| crystal | symmetry | experiment | method | remark | net moment [μB per atom] |
|---|---|---|---|---|---|
| MgCu2-type Fe₂Y | - | saturation moment per atom = 0.967 μB (cubic, magnetization) | B3LYP | - | 0.05 |
| CsCl-type RhGd | - | RhGd (phase not stated): saturation moment per atom = 3.3 μB (4.2 K) | r2SCAN+D4 | - | 3.48 |
| Ni2P | P-62m | - | DFT-PBE | - | 0.00 |
| hexagonal GaPtMn | - | net moment = 1.1 μB/atom (saturated by a field of about 0.5 T along c, from 2 to 50 K, by magnetometry, on a single crystal) | DFT-PBEsol | in its own antiferromagnetic order | 0.00 |
| hexagonal close-packed Tm | - | saturation moment per atom = 7.14 μB | DFT-PBEsol | 4f moments left out | 0.00 |
| Sr2CuO2Cl2 | I4/mmm | - | r2SCAN+rVV10 | in its own antiferromagnetic order | 0.00 |
| orthorhombic MoI₂ | Cmce | - | DFT-PBEsol | - | 0.00 |
| AlB2-type CrB₂ | P6/mmm | - | rVV10 | in its own antiferromagnetic order | 0.00 |
| spinel Mn₂ZnO₄ | - | - | r2SCAN+rVV10 | in its own antiferromagnetic order | 0.00 |
| orthorhombic CrSmO₃ | Pnma | - | vdW-DF-cx | in its own antiferromagnetic order; 4f moments left out | 0.00 |
| Mn2Mo3O8 | P63mc | - | r2SCAN0 | - | 0.00 |
| orthorhombic FeLa₄Sb₂S₁₀ | Pbcm | - | revPBE | - | 0.24 |
| pyrite-type MnSe₂ | - | MnSe2 (P-3m1): saturation moment per atom = 1.3 μB (monolayer, film, approximate, MBE-grown on GaSe-seeded GaAs) | PBE+D3 | D3 may have made this false; in its own antiferromagnetic order | 0.00 |
| Ru2VSi | Fm-3m | - | PBE0 | in its own antiferromagnetic order | 0.00 |
| spinel Fe₂CdO₄ | - | - | rev-vdW-DF2 | in its own antiferromagnetic order | 0.00 |
| chalcocyanite (CuSO₄) | - | - | BLYP | in its own antiferromagnetic order | 0.00 |